formula  symmetry  theory  remark  atomic volume [Å³/atom]  measured
In2Cu3ScO6  C2/m  PET-MAD-S 1.6 (machine-learned potential)  -  13.4  -
Na4SeS  P4/mmm  PBE  doubtful: the cell isn't fully relaxed  25.6  -
vacancy-ordered double perovskite Rb2TiCl6  Fm-3m  PBEsol  -  26.7  volume 27.13 Å³/atom (diffraction)
RbKH2In2B2P4O18  P1  PBE  -  12.8  -